Computed values

With PBE, we obtain for a Cd substitutional on Al in In<sub>2</sub>Ga<sub>3</sub>AlN<sub>6</sub> (P3m1, #156) (1 of 4 replaced) a unit-cell parameter a of 3.340 angstrom, a lattice constant c of 16.40 angstrom, an average distance from the dopant site to its 4 nearest neighbors of 2.227 angstrom and a ΔV/V (per-atom volumes) of 1.821 %.
Calculations on a (11-20) film of MgSe (about 8 Å thick, with S for the outermost Se) with PW91 yield a calculated energy gap of 3.04 eV.
Calculations on hexagonal BaVSe<sub>3</sub> with PBE yield a net magnetization of 0.17 Bohr magnetons per atom.
With HSE06@PBE, we obtain for the (001) surface of NaLaO<sub>2</sub> (I4<sub>1</sub>/amd, #141) (d<sub>slab</sub> = 11.4 Å) a conduction band minimum below the vacuum level of 0.98 eV.
With PBEsol, we obtain for the (110) surface of KMnFeAs2 (Cmme) (4.9 Å film) a surface energy γ of 1.04 J m-2.
With PBEsol, we obtain for the (010) surface of SnSi<sub>2</sub>Ge<sub>3</sub> (Imm2, #44) (H-terminated 6.1 Å slab) a valence band maximum below the vacuum level of 4.27 eV.
Calculations on Zr<sub>2</sub>As<sub>3</sub>PS<sub>12</sub> (Pm, #6) with PBEsol (remark: doubtful: it includes the strain energy of another functional's geometry) yield a formation energy per atom of -0.60 eV per atom.
Calculations on the (100) surface of PdNiGe (P4/nmm) (9.1 Å film) with rev-vdW-DF2 yield a work function of 4.89 eV.
With vdW-DF-C09, we obtain for the (11-20) surface of ScGaN<sub>2</sub> (P3m1, #156) (d<sub>slab</sub> = 8.5 Å) (remark: doubtful: it includes the strain energy of another functional's geometry) a surface energy γ of 1.67 J m-2.
With r2SCAN, we obtain for a Ga substitutional on Si (next to 2 Si and 4 Ti) in HfTi<sub>3</sub>Si<sub>8</sub> (C2, #5) (1 of 24 replaced) a substitution energy of -0.09 eV.
Calculations on ZrSn<sub>2</sub>GeSi<sub>2</sub>N<sub>8</sub> (Pm, #6) with mBJ yield a calculated energy gap of 2.21 eV.
In experiments on bulk CdGeAs2 (chalcopyrite, I-42d), the band gap is 0.53 eV (298 K). With HSE06+D3(BJ), we obtain for the (110) surface of chalcopyrite CdGeAs<sub>2</sub> (d<sub>slab</sub> = 6.3 Å) a calculated smallest direct gap of 1.065 eV.
With HSE06@PBE, we obtain for Cd<sub>4</sub>HgS<sub>5</sub> (Cm, #8) a calculated largest energy gap near the Fermi level of 1.386 eV and a calculated E<sub>gap</sub> (HOMO-LUMO) of 1.386 eV.
Calculations on Al<sub>2</sub>Ga<sub>4</sub>As<sub>3</sub>I<sub>3</sub> (Cm, #8) with rVV10 yield a mean Ga NN distance of 2.545 angstrom and a mean Al NN distance of 2.507 angstrom.
With PBE, we obtain for a neutral Nb vacancy (8-fold site) in Nb<sub>5</sub>Si<sub>3</sub> (P6<sub>3</sub>/mcm, #193) (32-atom host supercell) (remark: doubtful: the result may have an error that comes from the set-up or the analysis) a mean radial shift ⟨Δr⟩ of the defect's first neighbours (negative if inward) of -0.089 angstrom.
With PBE, we obtain for a neutral Nb vacancy in NbC (P6<sub>3</sub>/mmc, #194) (36-atom host supercell) a DOS near E<sub>F</sub> (about ±0.4 eV) of 0.468 states/eV per atom.
With MEAM (force field), we obtain for L12-ordered NiPt<sub>3</sub> a B<sub>0</sub> of 263 GPa.
Calculations on the (11-20) surface of SnGeSi (P3m1, #156) (H-terminated 6.2 Å slab) with PBEsol yield a valence band maximum below the vacuum level of 4.67 eV.
Calculations on Ti<sub>2</sub>AlCu (P4/mmm, #123) with PBEsol yield a unit-cell parameter a of 2.792 angstrom and a lattice constant c of 7.554 angstrom.
With MACE-MPA-0 (machine-learned potential), we obtain for Fe<sub>2</sub>CoNi (Pmmm, #47) an atomic volume of 11.5 Å³/atom.
Experimentally, MgAl2S4 (Pnma) has a = 12.511, b = 7.22, c = 5.921 Å (diffraction, on the paper's own axes). With PBEsol, we obtain for MgAl<sub>2</sub>S<sub>4</sub> (Pnma, #62) a unit-cell parameter a of 12.48 angstrom, a b lattice parameter of 7.193 angstrom and a lattice constant c of 5.909 angstrom.
Calculations on a Cl substitutional on O in B1 CdO (1 of 16 replaced) with PBE yield a unit-cell parameter a of 4.847 angstrom, an average distance from the dopant site to its 6 nearest neighbors of 2.618 angstrom and a ΔV/V (per-atom volumes) of 4.070 %.
Calculations on the (0001) surface of lonsdaleite (C) (P63/mmc) (12.5 Å film, hydrogen-capped) with PBEsol yield a γ (relative to bulk and molecular H<sub>2</sub>) of -0.981 J m-2.
Calculations on a Mn substitutional on Ti in TiTaO<sub>4</sub> (I4<sub>1</sub>md, #109) (16.7% Mn-doped) with PBE yield a unit-cell parameter a of 6.731 angstrom, a lattice constant c of 6.107 angstrom, an average distance from the dopant site to its 6 nearest neighbors of 2.134 angstrom and a ΔV/V (per-atom volumes) of 0.440 %.
With PBEsol, we obtain for HfTiSi4 (Amm2) a DOS near E<sub>F</sub> (about ±0.4 eV) of 0.271 states/eV per atom.
Calculations on an In substitutional on Al (next to 1 As and 3 P) in Al<sub>2</sub>PAs (R3m, #160) (1 of 14 replaced) with HSE06@PBE yield a calculated largest energy gap near the Fermi level of 2.120 eV and a calculated E<sub>gap</sub> (HOMO-LUMO) of 2.120 eV.
With PBE+D3(BJ), we obtain for a P substitutional on Se (site 2 of 5) in Na<sub>2</sub>Ge<sub>2</sub>Se<sub>5</sub> (Cmcm, #63) (1 of 20 replaced) (remark: doubtful: it includes the strain energy of another functional's geometry) a substitution energy of 2.12 eV.
With r2SCAN, we obtain for a neutral Sb self-interstitial in Pd<sub>2</sub>BiSb (P-6m2, #187) (32-atom supercell, referenced to the pure elements) (remark: doubtful: it includes the strain energy of another functional's geometry) an energy of formation of 1.49 eV.
Measurements on bulk Ta2O5 (phase not stated) find a band gap of 4.0 eV (approximate). With HSE06@PBE, we obtain for the (010) surface of Ta<sub>2</sub>O<sub>5</sub> (Cmmm, #65) (d<sub>slab</sub> = 19.5 Å) a calculated energy gap of 2.79 eV.
With PBE, we obtain for the (010) surface of monoclinic Ga<sub>2</sub>S<sub>3</sub> (Cc, #9) (d<sub>slab</sub> = 6.6 Å) a valence band maximum below the vacuum level of 6.11 eV.
Calculations on Hf<sub>2</sub>CN (C2, #5) with PBE yield a unit-cell parameter a of 5.625 angstrom, a b lattice parameter of 9.742 angstrom and a lattice constant c of 5.631 angstrom.
With PBEsol, we obtain for the (010) surface of SnGeTe<sub>2</sub> (Cm, #8) (d<sub>slab</sub> = 6.4 Å) a conduction band minimum below the vacuum level of 4.24 eV.